Calculated properties

r2SCAN+SOC predicts that TiMo2 (space group Cmmm) (on the lattice of TiNb2) has an electronic density of states near the Fermi level (within about 0.2 eV) of 1.257 states/eV per atom. r²SCAN predicts that LaGaZn (space group #12) has an electronic density of states near the Fermi level (within about 0.2 eV) of 0.404 states/eV per atom, a direction-averaged Drude plasma frequency of 2.308 eV and a ρ0λ averaged over transport directions of 36.82 10⁻¹⁶ Ω m². r2SCAN+SOC gives TaAu3 (space group #123) an electronic density of states near the Fermi level (within about 0.2 eV) of 0.529 states/eV per atom and a mean Fermi speed of 6.556 10⁵ m/s. HSE12s gives Hf2O (space group #164) an electronic density of states near the Fermi level (within about 0.2 eV) of 0.193 states/eV per atom and a mean Fermi speed of 7.726 10⁵ m/s. PBEsol gives Mn4GaAl (space group #65) (-2.4% biaxial strain in the (001) plane) an electronic density of states near the Fermi level (within about 0.2 eV) of 0.917 states/eV per atom, an E_strain of 19.68 meV/atom and a ⟨σ∥⟩ (tension positive) of -12.42 GPa. r2SCAN+SOC predicts that ZnSn (space group Pm-3m) has an electronic density of states near the Fermi level (within about 0.2 eV) of 0.436 states/eV per atom and a mean Fermi speed of 13.92 10⁵ m/s. r2SCAN+rVV10 predicts that MnFe7 (space group Fm-3m) has an electronic density of states near the Fermi level (within about 0.2 eV) of 0.732 states/eV per atom, a spin polarization near the Fermi level of -63.72 % and a highest spin magnetic moment among all atomic sites of 3.541 μB. HSE06 predicts that D03 Fe3Ga (space group Fm-3m) has an electronic density of states near the Fermi level (within about 0.2 eV) of 0.355 states/eV per atom, a spin polarization near the Fermi level of -39.07 % and a highest spin magnetic moment among all atomic sites of 3.211 μB. In the lab, Fe3Ga (Fm-3m) shows an ordered moment of 1.7 μB (for Fe).